Simulation summary

crystal  symmetry  case  theory  volume [Å^3/atom]  measured
rock-salt MgS  Fm-3m  -  PET-OMAD-S (machine-learned potential)  17.4  volume 17.61 Å³/atom (diffraction)
antifluorite Mg2Si  -  -1.6% (001) biaxial strain  r²SCAN+D3(BJ)  20.3  unstrained Mg2Si (Fm-3m): volume 21.34 Å³/atom (diffraction)